Calculated properties

* 1T-HfS₂ in P3̄m1, 2D sheet, 2-layer-thick film: MS2 calculated energy gap 1.38 eV [experimental value: bulk HfS2 (P-3m1): band gap 1.9 eV]
* Al₂CO in P6̄m2, (112̄0) surface plane, thickness t = 10.4 Å: HSE06@PBE calculated energy gap 3.32 eV
* fluorite-type MgF₂: HSE06@PBE calculated energy gap 8.53 eV [experimental value: MgF2 (P42/mnm): band gap 12.2 eV]
* CoRh₂O₄ in Fd3̄m: PBEsol calculated energy gap 0.32 eV
* hexagonal LaCl₃ in P6₃/m: PBE0 calculated energy gap 6.58 eV [experimental value: band gap 7.0 eV]
* KCl, slab cut parallel to the (110) plane, ca. 9 Å thick, outermost potassium exchanged for rubidium: PBEsol calculated energy gap 4.41 eV
* CaMg₂Sb₂, slab cut parallel to the (0001) plane, roughly 8 angstroms thick: PBE calculated energy gap 1.49 eV
* CdSiP2, (11-20) film, about 8 Å thick (on the ordered crystal's own axes), with Sb for the outermost P: HSE06 calculated energy gap 0.96 eV